DFT results

crystal & space group & method & average volume per atom [Å³ per atom] & experiment \\
\hline
monoclinic TiCoSi & C2/m, No. 12 & GGA-PBEsol & 14 & - \\
monoclinic ZnSnGeO5 & C2/c, No. 15 & r²SCAN & 13 & - \\
orthorhombic Nb3MoRu2 & Cmmm, No. 65 & r²SCAN & 16 & - \\
CeYRh2P2 & Pc & HSE & 18 & - \\
monoclinic K2MoO2S2 (potassium dithiomolybdate) & C2/c, No. 15 & GGA-PBEsol & 23 & - \\
Ga6AsP5 & R3 & r²SCAN & 21 & - \\
orthorhombic ZnSe (zinc(II) selenide) & Cmc2_1, No. 36 & vdW-DF2 & 26 & ZnSe (F-43m): volume 22.76 Å³/atom (diffraction) \\
HgPb3Te4 & Pm-3m & GGA-PBEsol & 32 & - \\
trigonal In2CuAu3Sn3 & P3m1, No. 156 & r²SCAN & 23 & - \\
RuIr3 & Pm-3m & PET-MAD-S 1.6 (machine-learned potential) & 14 & - \\
hexagonal PbBrI & P-62m, No. 189 & AM05 & 32 & - \\
orthorhombic K2Hf2BrCl5 & Amm2, No. 38 & r²SCAN & 27 & - \\
orthorhombic K2AuCoO4 & Amm2, No. 38 & GGA-PBEsol & 18 & - \\
LaY5As5P & Cm & PET-MAD-S 1.6 (machine-learned potential) & 25 & - \\
orthorhombic TaNbW2Co12 & Fmm2, No. 42 & GGA-PBEsol & 11 & - \\
hexagonal Cu3In & P6_3/mmc, No. 194 & SevenNet-l3i5 (machine-learned potential) & 14 & - \\
sphalerite-type cadmium selenide & - & AFQMC & 28 & CdSe (P63mc): volume 28.05 Å³/atom (diffraction) \\
tetragonal Be2GeSiAs4 & I-4, No. 82 & GGA-PBEsol & 19 & - \\
monoclinic Hf4Zn2In5 & P2/m, No. 10 & GGA-PBEsol & 20 & - \\
rhombohedral Cs4MgAsP & R3m, No. 160 & r²SCAN & 48 & - \\
tetragonal ordered Hg0.75Zn0.25Te & I-42m, No. 121 & GGA-PBEsol & 33 & - \\
monoclinic Rb4RhO4 & C2/m, No. 12 & r²SCAN & 21 & - \\
NbMoF6 & P4/mmm & r²SCAN & 17 & - \\
monoclinic HfTa2TiSe8 & Cm, No. 8 & rVV10 & 23 & - \\